At the GLLB-SC level, a (001) film of MgZnO2 (about 9 Å thick ({100} on the underlying cubic axes)) shows a calculated band gap E_g of 3.1 eV.
According to PBE0@PBE, AgP2BiSe6 (R-3) (remark: doubtful: the k-mesh, or the interpolation on it, may be too coarse) has a calculated band gap E_g of 2.5 eV. As measured, it has a band gap of 1.44 eV (single crystal, optical transmission).
At the PBE0@PBE level, Cd2Sn3O8 (cadmium tin oxide) (No. 12) shows a calculated band gap E_g of 3.5 eV.
At the HSE06@PBE level, a (110) slab of lithium oxide (Li2O) (No. 225) (film 11.5 angstroms in thickness) shows a calculated band gap E_g of 4.9 eV. Experimentally, bulk Li2O (Fm-3m) has a band gap of 8.0 eV.
At the DFT-PBE level, a (001) slab of argutite (germanium dioxide) (film 5.8 angstroms in thickness) shows a calculated band gap E_g of 2.2 eV. In experiments on bulk GeO2 (rutile, P42/mnm), the band gap is 4.6 eV (single crystal, spectroscopic ellipsometry).
At the DFT-PBEsol level, a (10-10) slab of NbReSi (niobium rhenium silicide) (No. 189) (film 17.7 angstroms in thickness) shows a calculated band gap E_g of 0.0 eV. As measured, bulk NbReSi (FeTiSi type (oI36), Ima2) has a band gap of 0 eV (a metal, no gap).
At the hybrid DFT (HSE06) level, Bi4Se5Te (C2/m) shows a calculated band gap E_g of 0.7 eV.
According to DFT (r2SCAN), Pb2STe (No. 8) has a calculated band gap E_g of 1.0 eV.
At the DFT (r2SCAN) level, a (11-20) slab of Zr3NbC4 (zirconium niobium carbide) (No. 166) (film 8.2 angstroms in thickness) shows a calculated band gap E_g of 0.0 eV.
According to PBE+D3(BJ), a two-dimensional (2D) nanosheet of Cl2HfN2Ti (No. 25) (2 layers thick) has a calculated band gap E_g of 0.3 eV.
At the DFT (r2SCAN) level, RhCo2Ni (Pmm2) shows a calculated band gap E_g of 0.0 eV.
At the DFT (LDA) level, the (110) surface of fluorite-type CoSi2 (Fm-3m) (3.8 Å film) shows a calculated band gap E_g of 0.0 eV.
According to DFT (r2SCAN), Ca2SeTe(11-20) surface (No. 160) (film 7.1 angstroms in thickness) has a calculated band gap E_g of 2.7 eV.
At the r²SCAN+D3(BJ) level, a two-dimensional (2D) nanosheet of HfTiS4 (hafnium titanium sulfide) (No. 10) (2 layers thick) shows a calculated band gap E_g of 0.7 eV.
At the HSE06@PBE level, lithium metagermanate (Li2GeO3) (No. 36) shows a calculated band gap E_g of 5.6 eV. In experiments on it, the optical gap is 6.0 eV.
According to PBE+D3(BJ), HfZrCl8 (hafnium zirconium chloride) (No. 3) has a calculated band gap E_g of 3.6 eV.
At the PBEsol+U level, WMoO4 (tungsten molybdenum oxide) (No. 8) shows a calculated band gap E_g of 0.7 eV.
At the GW (G0W0@PBE) level, TiO2 (P42/nmc) shows a calculated band gap E_g of 3.9 eV. When TiO2 (anatase, I41/amd) is measured, the band gap is 3.2 eV.
At the revPBE level, intermetallic PdAg3(100) surface (No. 139) (film 8.2 angstroms in thickness) shows a calculated band gap E_g of 0.0 eV.
At the HSE06@PBE level, MgZn5O6 (magnesium zinc oxide) (No. 5) shows a calculated band gap E_g of 2.9 eV.
At the DFT (r2SCAN) level, SnAl2O4 (tin aluminum oxide) (No. 40) shows a calculated band gap E_g of 4.1 eV.
At the PBE0@PBE level, LaY5Nb2O14 (lanthanum yttrium niobium oxide) (No. 12) shows a calculated band gap E_g of 5.6 eV.
At the PBE+D3(BJ) level, the (110) surface of thortveitite-type Mg2As2O7 (C2/m) (10.2 Å film) shows a calculated band gap E_g of 3.2 eV.
According to DFT-PBE, tantalum pentoxide (Ta2O5) (No. 65) has a calculated band gap E_g of 2.2 eV. In experiments on Ta2O5 (phase not stated), the band gap is 4.0 eV (n-type).
At the rev-vdW-DF2 level, a sheet of W2MoS6 (Cm) (1 layer) shows a calculated band gap E_g of 1.7 eV.
According to PBE+D3(BJ), the (0001) surface of InGaO3 (R-3) (14.1 Å film) has a calculated band gap E_g of 1.8 eV. Experiment gives bulk InGaO3 (β-Ga2O3 type, C2/m) a band gap of 3.3 eV (approximate).
At the BLYP level, a (010) slab of PZT 50/50 (Pb2ZrTiO6) (No. 38) (film 12.0 angstroms in thickness) shows a calculated band gap E_g of 2.5 eV.
According to HSE06@PBE, alpha-lithium aluminate(11-20) surface (No. 166) (film 4.2 angstroms in thickness) has a calculated band gap E_g of 4.2 eV.
According to DFT-PBE, PdSiTi4(11-20) surface (No. 187) (film 4.5 angstroms in thickness) has a calculated band gap E_g of 0.0 eV.
At the hybrid DFT (HSE06) level, a (100) slab of hafnium titanate (HfTiO4) (No. 113) (film 9.5 angstroms in thickness) shows a calculated band gap E_g of 4.6 eV. As measured, HfTiO4 (orthorhombic, Pbcn) has an optical gap of 3.42 eV (film, annealed, indirect allowed transition, XPS Hf:Ti 0.38:0.62, optical absorption).
At the DFT-PBEsol level, Pb2HfTiO6 (lead hafnium titanium oxide) (No. 87) shows a calculated band gap E_g of 2.1 eV.
At the DFT-PBEsol level, a (11-20) slab of CdCoTe2 (cadmium cobalt telluride) (No. 160) (film 6.4 angstroms in thickness) (remark: not the ground state) shows a calculated band gap E_g of 0.0 eV.